Simulation summary

When V2GeC MAX phase is calculated with PBE0, the net spin moment is 0.00 μB/atom.

When TeI4 (No. 141) is calculated with optB88-vdW, the average volume per atom is 42.5 A^3/atom.

We ran DFT-PBE on BaSn5 (P6/mmm) and found that its compressional wave velocity vp is 2.91 km s⁻¹, its speed of sound (shear) is 1.50 km s⁻¹ and its Debye temp. is 157 K. In experiments on it, the Debye temperature is 182.5 K (hexagonal, AlB2-derived variant, single crystal, calorimetric, relaxation heat capacity).

We ran DFT-r2SCAN on α-SnS (Pnma) and found that its compressional wave velocity vp is 3.14 km s⁻¹, its speed of sound (shear) is 1.91 km s⁻¹ and its Debye temp. is 208 K. As measured, it has a longitudinal speed of sound of 3715 m/s (ultrasonic pulse echo), a transverse speed of sound of 1701 m/s (ultrasonic pulse echo) and a Debye temperature of 198 K (from elastic constants, ultrasonic pulse echo).

We ran DFT-PBEsol on Ti2Ga (No. 194) and found that its net spin moment is 0.00 μB/atom.

We ran PBE+D3 on Y2Mo4O15 (No. 14) (remark: D3 may have made this false) and found that its calculated band gap Eg is 3.34 eV. As measured, Y2Mo4O15 (P21/c) has a band gap of 3.5 eV (monoclinic, powder, UV-vis diffuse reflectance).

We ran r²SCAN+D4 on rock-salt CaO (Fm-3m) and found that its average volume per atom is 13.7 A^3/atom. As measured, CaO (Fm-3m) has a volume of 13.92 Å³/atom (300 K, diffraction).

When EuZnGeS4 (No. 70) is calculated with r²SCAN+D4, the enthalpy of formation is -1.14 eV per atom.